Crystal & Space group & Method & Mean atomic volume [Å³ per atom] & expt. \\
\hline
K$_2$Ag$_4$S$_3$ & #12 & GGA-PBEsol & 22.0 & volume 22.82 Å³/atom (diffraction) \\